Calculations on CaAg2GeS4 (space group I222) with r2SCAN meta-GGA yield a B/G ratio of 3.48, a longitudinal wave speed cL of 3.69 km s⁻¹, a vt of 1.68 km s⁻¹, an average speed of sound of 1.89 km s⁻¹, a Debye temperature of 202 K and a theoretical minimum κL of 0.50 W/m-K. With r2SCAN meta-GGA, we obtain for Y2Al2Ge2C (space group I4/mmm) (remark: metallic, and in good metals electrons carry most of the heat) a B/G ratio of 1.40, a longitudinal wave speed cL of 6.05 km s⁻¹, a vt of 3.66 km s⁻¹, an average speed of sound of 4.05 km s⁻¹, a Debye temperature of 459 K and a theoretical minimum κL of 1.1 W/m-K. With r2SCAN meta-GGA, we obtain for Mn2SiS4 olivine a B/G ratio of 1.96, a longitudinal wave speed cL of 5.67 km s⁻¹, a vt of 3.12 km s⁻¹, an average speed of sound of 3.48 km s⁻¹, a Debye temperature of 384 K and a theoretical minimum κL of 0.91 W/m-K. With r2SCAN meta-GGA, we obtain for RhAu2In2Bi2 (space group C2/m) (remark: metallic, and in good metals electrons carry most of the heat) a B/G ratio of 3.61, a longitudinal wave speed cL of 3.16 km s⁻¹, a vt of 1.42 km s⁻¹, an average speed of sound of 1.60 km s⁻¹, a Debye temperature of 166 K and a theoretical minimum κL of 0.40 W/m-K. With r2SCAN meta-GGA, we obtain for PdAg3Au4 (space group I4/mmm) (remark: metallic, and in good metals electrons carry most of the heat) a B/G ratio of 4.55, a longitudinal wave speed cL of 3.44 km s⁻¹, a vt of 1.42 km s⁻¹, an average speed of sound of 1.60 km s⁻¹, a Debye temperature of 186 K and a theoretical minimum κL of 0.53 W/m-K. With r2SCAN meta-GGA, we obtain for TbCrB4 (space group Pbam) (remark: metallic, and in good metals electrons carry most of the heat) a B/G ratio of 0.97, a longitudinal wave speed cL of 8.28 km s⁻¹, a vt of 5.45 km s⁻¹, an average speed of sound of 5.97 km s⁻¹, a Debye temperature of 828 K and a theoretical minimum κL of 2.3 W/m-K. With r2SCAN meta-GGA, we obtain for Ba4Au3 (space group C2/m) (remark: metallic, and in good metals electrons carry most of the heat) a B/G ratio of 2.42, a longitudinal wave speed cL of 2.26 km s⁻¹, a vt of 1.16 km s⁻¹, an average speed of sound of 1.30 km s⁻¹, a Debye temperature of 111 K and a theoretical minimum κL of 0.21 W/m-K. Calculations on GaRuO4 (space group P21/c) with r2SCAN meta-GGA yield a B/G ratio of 2.30, a longitudinal wave speed cL of 7.52 km s⁻¹, a vt of 3.94 km s⁻¹, an average speed of sound of 4.41 km s⁻¹, a Debye temperature of 603 K and a theoretical minimum κL of 1.8 W/m-K. With r2SCAN meta-GGA, we obtain for La2RhPd3Si4 (space group P-4m2) (remark: metallic, and in good metals electrons carry most of the heat) a B/G ratio of 2.88, a longitudinal wave speed cL of 5.07 km s⁻¹, a vt of 2.47 km s⁻¹, an average speed of sound of 2.78 km s⁻¹, a Debye temperature of 315 K and a theoretical minimum κL of 0.81 W/m-K. Calculations on Sc2RuAg2 (space group I4/mmm) with r2SCAN meta-GGA (remark: metallic, and in good metals electrons carry most of the heat) yield a B/G ratio of 2.40, a longitudinal wave speed cL of 4.82 km s⁻¹, a vt of 2.50 km s⁻¹, an average speed of sound of 2.79 km s⁻¹, a Debye temperature of 319 K and a theoretical minimum κL of 0.80 W/m-K. With r2SCAN meta-GGA, we obtain for NaNd2RuO6 (space group P21/c) a B/G ratio of 2.06, a longitudinal wave speed cL of 5.63 km s⁻¹, a vt of 3.06 km s⁻¹, an average speed of sound of 3.41 km s⁻¹, a Debye temperature of 433 K and a theoretical minimum κL of 1.2 W/m-K. With r2SCAN meta-GGA, we obtain for lithium hydride (space group Fm-3m) a B/G ratio of 0.82, a longitudinal wave speed cL of 10.8 km s⁻¹, a vt of 7.35 km s⁻¹, an average speed of sound of 8.02 km s⁻¹, a Debye temperature of 1192 K and a theoretical minimum κL of 3.5 W/m-K. As measured, it has a longitudinal speed of sound of 10.67 km/s (polycrystal, 298 K, 6Li isotope, ultrasound), a transverse speed of sound of 7.18 km/s (polycrystal, 298 K, 6Li isotope, ultrasound) and a Debye temperature of 1135 K (from elastic constants, from ultrasonic elastic constants).